DFT results

Calculations on the Mg-Y-Pd-Ga compound MgYPdGa (F-43m, #216) with HSE yield a volume of 20 Å^3/atom. With DFT-LDA, we obtain for Sb2SeTe2 (Immm, #71) a volume of 30 Å^3/atom. Experimentally, Sb2SeTe2 (R-3m) has a volume of 30.32 Å³/atom (302 K, diffraction). With r²SCAN, we obtain for BaCdOTe (P6_3mc, #186) a volume of 28 Å^3/atom. Calculations on Ag3FO4Te (P-43m, #215) with SevenNet-0 (machine-learned potential) yield a volume of 17 Å^3/atom. With r2SCAN+rVV10, we obtain for GeLi2MoN4 (I-4, #82) a volume of 12 Å^3/atom. Calculations on AgCuZnSiTe4 (I-4) with DFT-LDA yield a volume of 27 Å^3/atom. With HISS, we obtain for the Ag-Sn compound Ag5Sn (P2/m, #10) a volume of 19 Å^3/atom. Calculations on the W-Ru-Ni compound W2RuNi (Pmm2, #25) with r²SCAN yield a volume of 14 Å^3/atom. Calculations on the hafnium zirconium oxide HfZr2O6 (Cm, #8) with r²SCAN yield a volume of 14 Å^3/atom. With PET-OMat-S (machine-learned potential), we obtain for the magnesium cadmium zinc selenide Mg2CdZnSe4 (P3m1, #156) a volume of 27 Å^3/atom. With r2SCAN+D3(BJ), we obtain for O2Si (P-3m1, #164) a volume of 9 Å^3/atom. Measurements on O2Si (P3221) find a volume of 13.03 Å³/atom (diffraction). With r2SCAN+SOC, we obtain for Mg2Sb2Se3SI2 (Cm) a volume of 28 Å^3/atom.